Within r2SCAN+rVV10, C34H42Cl2N2 (P-1, triclinic) is found to have a shear modulus of elasticity of 5.6 GPa, a Young's modulus of 14.6 GPa, a Poisson's ratio of 0.29, a calculated density of 1.35 g/cm^3, a K of 11.4 GPa and a universal anisotropy index A^U of 2.2.
pyrite-type platinic oxide was studied in DFT-r2SCAN, where its shear modulus of elasticity equals 148 GPa, its Young's modulus equals 378 GPa, its Poisson's ratio equals 0.28, its calculated density equals 12.7 g/cm^3, its K equals 289 GPa and its universal anisotropy index A^U equals 0.36. Experiment gives it a bulk modulus of 314 GPa. Experiment gives PtO2 (phase not stated) a density of 10200 kg/m³ (298 K).
Within DFT-r2SCAN, Ti5O2 (C2/c, monoclinic) is found to have a shear modulus of elasticity of 88.7 GPa, a Young's modulus of 228 GPa, a Poisson's ratio of 0.29, a calculated density of 4.98 g/cm^3, a K of 177 GPa and a universal anisotropy index A^U of 0.43.
Within r2SCAN+rVV10, AgIn2Te3 (Imm2, orthorhombic) is found to have a shear modulus of elasticity of 11.4 GPa, a Young's modulus of 30.4 GPa, a Poisson's ratio of 0.34, a calculated density of 5.87 g/cm^3, a K of 23.0 GPa and a universal anisotropy index A^U of 3.3.
Within DFT-r2SCAN, Ba3CaMg8 (R3m, rhombohedral) is found to have a shear modulus of elasticity of 13.6 GPa, a Young's modulus of 34.5 GPa, a Poisson's ratio of 0.26, a calculated density of 2.74 g/cm^3, a K of 24.4 GPa and a universal anisotropy index A^U of 0.07.
Sc2HfVO6 (R3) was studied in r2SCAN+U, where its shear modulus of elasticity equals 80.0 GPa, its Young's modulus equals 209 GPa, its Poisson's ratio equals 0.31, its calculated density equals 5.86 g/cm^3, its K equals 180 GPa and its universal anisotropy index A^U equals 0.07.
Fe2CrTi3(PO4)6 (P1) was studied in r2SCAN+U, where its shear modulus of elasticity equals 52.5 GPa, its Young's modulus equals 140 GPa, its Poisson's ratio equals 0.33, its calculated density equals 3.32 g/cm^3, its K equals 140 GPa and its universal anisotropy index A^U equals 0.36.
Within r2SCAN+rVV10, RbBa4P3O (I4/mcm, tetragonal) is found to have a shear modulus of elasticity of 20.0 GPa, a Young's modulus of 50.3 GPa, a Poisson's ratio of 0.26, a calculated density of 4.63 g/cm^3, a K of 34.5 GPa and a universal anisotropy index A^U of 0.24.
Within DFT-r2SCAN, ScZr3Sn2 (P-4m2) is found to have a shear modulus of elasticity of 43.5 GPa, a Young's modulus of 114 GPa, a Poisson's ratio of 0.31, a calculated density of 6.65 g/cm^3, a K of 97.6 GPa and a universal anisotropy index A^U of 1.6.
Mn2Pd4AlSn (R-3m, rhombohedral) was studied in DFT-r2SCAN, where its shear modulus of elasticity equals 44.9 GPa, its Young's modulus equals 122 GPa, its Poisson's ratio equals 0.36, its calculated density equals 9.16 g/cm^3, its K equals 145 GPa and its universal anisotropy index A^U equals 2.7.
PbV2O6 (lead(II) metavanadate) (Pnma, orthorhombic) was studied in DFT-r2SCAN, where its shear modulus of elasticity equals 38.1 GPa, its Young's modulus equals 99.0 GPa, its Poisson's ratio equals 0.30, its calculated density equals 5.89 g/cm^3, its K equals 74.5 GPa and its universal anisotropy index A^U equals 0.96. When it is measured, the density is 5.88 g/cm³ and the bulk modulus is 86.1 GPa (synchrotron powder X-ray diffraction under pressure in neon).
Within DFT-r2SCAN, ZrAuGa2 (P4/mmm) is found to have a shear modulus of elasticity of 53.4 GPa, a Young's modulus of 140 GPa, a Poisson's ratio of 0.31, a calculated density of 10.2 g/cm^3, a K of 126 GPa and a universal anisotropy index A^U of 0.30.
Within r2SCAN+rVV10, C14H9Cu2N5S2 (P21) is found to have a shear modulus of elasticity of 9.0 GPa, a Young's modulus of 23.9 GPa, a Poisson's ratio of 0.33, a calculated density of 2.11 g/cm^3, a K of 20.3 GPa and a universal anisotropy index A^U of 3.0.
Sr2PtZn (P21/m, monoclinic) was studied in DFT-r2SCAN, where its shear modulus of elasticity equals 18.4 GPa, its Young's modulus equals 47.3 GPa, its Poisson's ratio equals 0.29, its calculated density equals 6.32 g/cm^3, its K equals 37.1 GPa and its universal anisotropy index A^U equals 0.26.
Within DFT-r2SCAN, VO(AsO4) (vanadyl arsenate) (Cc, monoclinic) is found to have a shear modulus of elasticity of 37.0 GPa, a Young's modulus of 89.9 GPa, a Poisson's ratio of 0.21, a calculated density of 3.91 g/cm^3, a K of 40.6 GPa and a universal anisotropy index A^U of 2.1.
BaZnIn3 (I4mm, tetragonal) was studied in DFT-r2SCAN, where its shear modulus of elasticity equals 25.2 GPa, its Young's modulus equals 63.4 GPa, its Poisson's ratio equals 0.26, its calculated density equals 6.63 g/cm^3, its K equals 43.3 GPa and its universal anisotropy index A^U equals 0.51.